According to PBEsol, RuIr8 (space group I4/mmm) (-1.5% uniaxial strain along [100]) has a volume of 13.9 Å³/atom.
At the PET-OMat-S (machine-learned potential) level, Ru4SiGe (space group Pmn21) shows a formation energy of -0.22 eV/atom.
According to PET-OMat-S+D3(BJ) (machine-learned potential), β-arsenic telluride (space group R-3m) (+1.5% biaxial strain in the (0001) plane) has a volume of 27.4 Å³/atom. Measurements on unstrained As2Te3 (C2/m) find a volume of 28.25 Å³/atom (diffraction).
At the sX-LDA level, β-gallium(III) selenide (space group Cc) (+3.6% shear strain between [100] and [010]) shows a calculated band gap of 1.75 eV. Experimentally, unstrained Ga2Se3 (β, Cc) has a band gap of 2.04 eV (77 K, indirect, electroabsorption).
At the AM05 level, A15 triniobium aluminide shows a formation energy of -0.18 eV/atom. In experiments on it, the formation enthalpy is -77 kJ/mol (powder, 298 K, Knudsen effusion vapour pressure).
At the PBEsol level, MgTi3Ru4 (space group R-3m) shows a density of states within about 0.2 eV of the Fermi level of 0.664 states/eV per atom, a shear modulus (Hill average) of 90.93 GPa, a Young's modulus (Hill average) of 237.9 GPa, an elastic constant C11 of 325.6 GPa, an elastic constant C12 of 142.4 GPa and an elastic constant C13 of 153.8 GPa.
According to PBEsol, FeCoPd6 (space group P4/mmm) has a volume of 13.8 Å³/atom.
According to r2SCAN, Cu7PtAu (space group Imm2) has a lattice constant a of 2.723 Å, a lattice constant b of 7.902 Å, a lattice constant c of 10.64 Å, a density of 12.14 g/cm³, a mean distance to the nearest neighbour of 2.535 Å and a shortest distance from Au to its first shell of neighbours of 2.641 Å.
According to HSE06+D3, krypton (space group Fm-3m) (at 6 GPa) has a calculated band gap of 9.17 eV. Experiment gives Kr (solid, Fm-3m) at ambient pressure a band gap of 11.61 eV.
According to r²SCAN+D3(BJ), HfTiS3Se (space group Cm) (+5.4% shear strain between [001] and [010]) has an energy relative to the unstrained cell of 11.18 meV/atom and a shear stress of 3.111 GPa.
At the HSE06 level, TaCu3 (space group Fm-3m) shows a calculated band gap of 0.00 eV.
At the PET-OMat-S (machine-learned potential) level, Ti2Co3Rh3 (space group R-3m) shows a lowest optical phonon at the zone centre (negative if imaginary) of 112.5 cm⁻¹.
At the MS-PBEl level, La2PdHgSb2O2 (space group P-4m2) shows a density of states within about 0.2 eV of the Fermi level of 0.293 states/eV per atom.
According to HSE06, a sheet of VI3 (remark: doubtful: the cells may be in different spin or electronic states, so their differences needn't come from the stated change) has a calculated band gap of 0.00 eV.
At the LDA level, Sn2ZrS3Te3 (space group P3m1) shows a density of states within about 0.2 eV of the Fermi level of 0.281 states/eV per atom.
At the r2SCAN level, WNi2Zn3 (space group P4/mmm) shows a density of 10.90 g/cm³, a mean distance to the nearest neighbour of 2.517 Å, a lattice constant a of 2.668 Å, a lattice constant c of 10.64 Å and a mean distance from the W site to its 12 nearest neighbours of 2.756 Å.